First-principles data

We ran PBE on In₅P₂As₂Sb in Imm2, No. 44 ((001) in-plane biaxial strain of +3%, no out-of-plane cell relaxation) and found that its avg. NN distance r_NN is 2.686 Å, its shortest center-to-vertex distance in the P coordination polyhedron is 2.630 Å and its longest P–neighbour distance in the first coordination sphere is 2.686 Å. We ran PBE on SnSi7C8 in P3m1 and found that its V/N is 11.2 Å3/atom. We ran LDA on HfN in P63mc and found that its calculated band-gap energy is 0.00 eV. Measurements on HfN (Fm-3m) find a band gap of 0 eV (a metal, no gap). When a two-dimensional structure of BiAs₃Se₂Te₄ (using the BiSb₃Se₂Te₄ cell parameters) is calculated with LDA (remark: doubtful), the electron affinity is 5.31 eV. When WS₂ in P6₃/mmc, No. 194 (+3.6% isotropic strain within the (0001) plane) is calculated with MS2, the electron band mass is 0.42 m₀. When moschelite (HgI) in I4/mmm, No. 139 (pressure: 3 GPa) is calculated with r2SCAN+D3(BJ) (remark: doubtful), the electron band mass is 0.17 m₀. We ran PET-MAD-S 1.6+D3(BJ) (machine-learned potential) on InSc₂N₃ in Immm, No. 71 (using the YSc₂N₃ cell parameters) and found that its bulk modulus K is 161 GPa. When InF₃ in Pm-3m, No. 221 (using the ScF₃ cell parameters) is calculated with PET-MAD-S 1.6 (machine-learned potential) (remark: without LO-TO splitting), the maximum zone-center phonon frequency (no LO-TO splitting) is 669 cm⁻¹. We ran r2SCAN+rVV10 on TiMoS₂Se₂ in P3m1, No. 156 (remark: doubtful: it includes the strain energy of another functional's geometry) and found that its E_form is -1.07 eV per atom. We ran PBE on EuBi2O4Br in P4/mmm and found that its V/N is 18.4 Å3/atom. In experiments on EuBi2O4Br (P4/mmm), the volume is 17.46 Å³/atom (diffraction). We ran LDA on ordered InAs₀.₅Sb₀.₅ in P-4m2, No. 115 (-2.25% isotropic strain within the (100) plane) and found that its V/N is 29.8 Å3/atom. We ran PBEsol on KSc₂AgO₄ in C2/m, No. 12 (uniaxial strain ∥ [100]: +1.5%) and found that its V/N is 13.2 Å3/atom. When GeSi₂C₂Sn in Imm2, No. 44 (pressure: 3 GPa) is calculated with LAK, the V/N is 15.1 Å3/atom. When 2H-WSe₂ (-1.5% isotropic strain within the (0001) plane) is calculated with MACE-MPA-0+D3(BJ) (machine-learned potential), the strain energy per atom is 6.550 meV/atom and the avg. in-plane stress (+ = tension) is -3.502 GPa. When Tl₄V₂O₇ in P-3m1, No. 164 is calculated with HSE06, the calculated E_g (direct) is 3.480 eV. When ordered KCl₀.₅Br₀.₅ in R-3m, No. 166 (+2.25% isotropic strain within the (0001) plane) is calculated with LDA, the calculated band-gap energy is 4.49 eV. When body-centered cubic Rb is calculated with PBE, the V/N is 91.2 Å3/atom. As measured, it has a volume of 88.37 Å³/atom (77 K, diffraction). When Fe₂Co₃Ga in P4/mmm, No. 123 (+3% isotropic strain within the (100) plane) is calculated with PBE, the total magnetic moment per atom is 1.60 μB per atom. When In4NPAs2 in P1 (P1 order with 58% unlike pairs) is calculated with r2SCAN, the E_form is -0.19 eV per atom. When Ti2V2CN in C2/m (+1% biaxial strain in the (001) plane, other dimensions held) is calculated with PET-OMAD-S (machine-learned potential), the strain energy per atom is 3.832 meV/atom and the avg. in-plane stress (+ = tension) is 5.276 GPa. We ran PBEsol on CuGaO2 in Pna21 and found that its V/N is 11.7 Å3/atom. Experiment gives it a volume of 11.90 Å³/atom (293 K, diffraction). When rorisite (CaFCl) in P4/nmm (+1.2% biaxial strain in the (100) plane) is calculated with AM05, the electron band mass is 0.80 m₀. When Na6PBi in P-6m2 (+2.25% biaxial strain in the (0001) plane) is calculated with RPBE, the calculated band-gap energy is 0.00 eV. We ran CHGNet 0.3.0 (machine-learned potential) on LuNi₄Sn in F-43m, No. 216 (+1% isotropic strain within the (001) plane) and found that its strain energy per atom is 0.757 meV/atom and its avg. in-plane stress (+ = tension) is 0.918 GPa.